Computed values

[r²SCAN] Ac8Pd9Se12 (I-42d): total magnetic moment per atom = 0.0 Bohr magnetons per atom
[r²SCAN+D4] Bi6NbO8Cl7 (P2_1/m): total magnetic moment per atom = 0.0 Bohr magnetons per atom
[r²SCAN] A-type lanthanum oxide (01-11) surface: r2SCAN-calculated energy of nondissociative adsorption of H2O = -0.75 eV
[r²SCAN] barium digermanate (0 0 1) surface (Cmce): surface energy σ = 0.4 J/m²
[G0W0 with spin-orbit coupling] BaAgPoF (P4/nmm): calculated Eg = 1.4 eV
[r²SCAN] IrPt3Ge4 (P2_1/m): calculated Eg = 0.0 eV
[r²SCAN] Ca3CuAu6Ge4 (Imm2): density = 10.08 g/cm³, decomposition energy (negative if stable) = 22 meV per atom, E_coh = 3.81 eV per atom, electronic density of states at the Fermi level N(EF) = 0.32 per eV per atom
[r²SCAN] YCoSi2 (1 0 1) surface (Cmcm), NM calculation: surface energy σ = 1.6 J/m²
[r²SCAN+rVV10] RbPO3 (Cmcm): ΔHf = -2.4 eV per atom [experiment: RbPO3 (P21/c): formation enthalpy -1237 kJ/mol (298.15 K, National Bureau of Standards evaluation of decomposition pressures)]
[learned potential, on a structure that it relaxed and DFT didn't] RbNb3Mo2O14 (0001) surface (R-3m), slab: large: OH adsorption energy from a machine learning potential (structure relaxed with that potential, not DFT) = 2.48 eV
[r²SCAN+U] Sr2Ca3V3O13 (P-3): density = 3.69 g/cm³, decomposition energy (negative if stable) = 11 meV per atom
[r²SCAN] CsNO2 (P3121), (01-12) surface: E_vac − E_VBM = 4.8 eV
[r²SCAN+rVV10] Mg3In2Sn3As8 (P-42m): cell volume per atom = 28 Å³ per atom
[r²SCANh] LiCoMnO4 (P4122) (remark: the magnetic order is undecided): total magnetic moment per atom = 0.4 Bohr magnetons per atom
[r²SCAN+rVV10] osmium digermanide (C2/m): modulus of elasticity in shear = 122 GPa, modulus of elasticity in tension = 301 GPa
[r²SCAN+rVV10] Li2MgBr4 (Fmmm): self-trapping energy of the hole polaron = 0.60 eV, hole polaron level depth (ε_pol − E_VBM) = 1.97 eV, hole hopping activation energy Ea = 0.09 eV